Formula, Space group, Case, Functional, Volume [Å³ per atom], observed
silver aluminum sulfide (AgAlS2), "Pna21, no. 33", uniaxially strained by -1.5% along [001], PET-OMAD-S+D3(BJ) (machine-learned potential), 20.0, unstrained AgAlS2 (P3m1): volume = 18.14 Å³/atom (diffraction)
Ga4Al4P5As3, "Pmm2, no. 25", under 8 GPa, PBEsol+D3(BJ), 19.3, -
Cr4CoNiB4, "Pmmm, no. 47", (100)-plane biaxial strain: -2%, PBEsol, 8.4, -
B20 manganese monosilicide, "P213, no. 198", under 10 GPa, PBEsol, 10.7, MnSi (P213) at ambient pressure: volume = 11.84 Å³/atom (diffraction)